CuLi₂Sb (F4̄3m, #216) by GGA-PBEsol -> CBM effective mass 0.47 mₑ
W2CoB2 (Immm) by r²SCAN -> ΔE_f -0.4 eV per atom
epsilon-hafnium dihydride (I4/mmm, #139) by LDA -> basal-plane ρλ 18.79 10⁻¹⁶ Ω m², (ρλ)_c 17.61 10⁻¹⁶ Ω m²
CdMgSe₂ (R3̄m, #166) by PET-OMAD-S (machine-learned potential) -> polycrystalline shear modulus in the Voigt-Reuss-Hill approximation 33.54 GPa, Young's modulus (Voigt–Reuss–Hill average) 85.99 GPa, elastic constant C11 110.2 GPa, elastic constant C12 40.58 GPa, elastic constant C13 45.83 GPa, elastic constant C33 106.4 GPa
potassium fluoride (KF) (Fm3̄m, #225) by PBE0@PBE -> computed E_g 9.2 eV; vs measured: band gap = 10.8 eV
L12 Ag3Mg (Pm-3m) by GGA-PBEsol (remark: without LO-TO splitting) -> highest optical phonon frequency at Γ 227 cm⁻¹
Sn₄Sb₃As (Pm3̄m, #221) by GGA-PBEsol (remark: doubtful) -> Debye temperature (elastic) 216.4 K
titanium hydride (TiH₂) (P4₂/mnm, #136) by GGA-PBE -> cell volume per atom 8 Å^3/atom; vs measured: TiH2 (Fm-3m): volume = 7.42 Å³/atom (diffraction)
PdNiSi4 (R-3m) by GGA-PBEsol -> cell volume per atom 14 Å^3/atom
zincblende gallium phosphide, cell parameters taken from AlP by LDA -> CBM effective mass 0.31 mₑ; vs measured: GaP (F-43m): electron mass = 0.25 m_e (n-type, cyclotron mass, B along [100], pulsed-field cyclotron resonance)
lithium fluoride (LiF) (Fm3̄m, #225), [001] axis strained uniaxially by +0.5% by PET-OMAD-S (machine-learned potential) -> strain energy 0.065 meV/atom, σ (uniaxial, tension positive) 0.531 GPa
NiRhRu₂ (P3m1, #156) by MACE-MPA-0 (machine-learned potential) -> lowest ω_opt(Γ) (< 0 if imaginary) 110.5 cm⁻¹